DFT results

r2SCAN+rVV10 predicts that Ag$_{2}$BiCuSe$_{4}$ (space group I$\bar{4}$) has a cell volume per atom of 26 Å^3/atom.
DFT (r2SCAN) predicts that DyMnFe (space group Imma) has a cell volume per atom of 18 Å^3/atom.
r2SCANh gives CuZn2GaTe4 (space group I-42m) a cell volume per atom of 28 Å^3/atom.
DFT (r2SCAN) predicts that Tb (space group Im-3m) has a cell volume per atom of 33 Å^3/atom. Experimentally, it has a volume of 32.48 Å³/atom (diffraction).
DFT (r2SCAN) gives AlSiTe (space group R$\bar{3}$m) a cell volume per atom of 28 Å^3/atom.
r2SCAN+rVV10 predicts that ordered In$_{0.75}$Ga$_{0.25}$Bi (space group P$\bar{4}$3m) has a cell volume per atom of 32 Å^3/atom.
DFT (r2SCAN) gives YCuS2 (space group Pnma) a cell volume per atom of 21 Å^3/atom. Experiment gives YCuS2 (Pnma) a volume of 21.06 Å³/atom (diffraction).
DFT (r2SCAN) predicts that Ca$_{2}$La (space group Cmcm) has a cell volume per atom of 41 Å^3/atom.
DFT (r2SCAN) gives Ho$_{2}$Al$_{3}$Si$_{2}$ (space group C2/m) a cell volume per atom of 19 Å^3/atom. Experiment gives it a volume of 18.62 Å³/atom (diffraction).
DFT (r2SCAN) predicts that Ba$_{3}$Sn$_{2}$O$_{7}$ (space group I4/mmm) has a cell volume per atom of 15 Å^3/atom.
DFT (r2SCAN) predicts that chalcopyrite-type ZnGeP$_{2}$ has a cell volume per atom of 20 Å^3/atom. Measurements on it find a volume of 20.05 Å³/atom (diffraction).
DFT (r2SCAN) predicts that Tm$_{6}$Cu$_{16}$Al$_{7}$ (space group Fm$\bar{3}$m) has a cell volume per atom of 15 Å^3/atom.
DFT (r2SCAN) gives LaGaTe$_{2}$ (space group P2$_{1}$/m) a cell volume per atom of 30 Å^3/atom.
vdW-DF3-opt2 predicts that BaZnPb (space group P6$_{3}$/mmc) has a cell volume per atom of 32 Å^3/atom. In experiments on it, the volume is 32.34 Å³/atom (diffraction).
DFT (r2SCAN) gives Hf$_{2}$Pd (space group I4/mmm) a cell volume per atom of 19 Å^3/atom. Experiment gives Hf2Pd (I4/mmm) a volume of 19.48 Å³/atom (diffraction).
r2SCAN+rVV10 gives HfSnO$_{4}$ (space group Cmmm) a cell volume per atom of 12 Å^3/atom.
DFT (r2SCAN) gives K4Bi2O5 (space group P-1) a cell volume per atom of 21 Å^3/atom.
HSE06+D3 predicts that K$_{2}$PtO$_{2}$ (space group Immm) has a cell volume per atom of 16 Å^3/atom.
DFT (r2SCAN) predicts that ordered Sn$_{0.5}$Ge$_{0.5}$O$_{2}$ (space group I$\bar{4}$) has a cell volume per atom of 19 Å^3/atom.
r2SCAN+rVV10 gives SnGe2O6 (space group C2/c) a cell volume per atom of 13 Å^3/atom.
rev-vdW-DF2 gives La$_{2}$SI$_{2}$ (space group R$\bar{3}$m) a cell volume per atom of 34 Å^3/atom.
DFT (r2SCAN) predicts that MgUF$_{6}$ (space group Fm$\bar{3}$m) has a cell volume per atom of 18 Å^3/atom.
DFT (r2SCAN) predicts that Y$_{4}$NiS$_{3}$ (space group Pm$\bar{3}$m) has a cell volume per atom of 21 Å^3/atom.
B3LYP gives ordered Mg$_{0.25}$Zn$_{0.75}$O (space group Cm) a cell volume per atom of 12 Å^3/atom.
DFT (r2SCAN) gives Ca$_{2}$HfO$_{4}$ (space group Pbca) a cell volume per atom of 14 Å^3/atom.
DFT (r2SCAN) predicts that SrB$_{2}$O$_{4}$ (space group Pbcn) has a cell volume per atom of 12 Å^3/atom. When it is measured, the volume is 12.26 Å³/atom (293 K, diffraction).
DFT (PBEsol) predicts that V6SiC3 (space group P21/m) has a cell volume per atom of 11 Å^3/atom.
r2SCAN+rVV10 predicts that Sr5ZrTi4O15 (space group R-3m) has a cell volume per atom of 12 Å^3/atom.
r2SCAN+rVV10 gives monoclinic Lu$_{4}$Al$_{2}$O$_{9}$ a cell volume per atom of 13 Å^3/atom.
DFT (r2SCAN) predicts that Ba$_{2}$SrSeO$_{6}$ (space group Fm$\bar{3}$m) has a cell volume per atom of 15 Å^3/atom.
r2SCAN+rVV10 predicts that Ga2C4As2N2H16S7 (space group C2/c) has a cell volume per atom of 13 Å^3/atom.
DFT (r2SCAN) gives PrGeSi (space group Imma) a cell volume per atom of 22 Å^3/atom.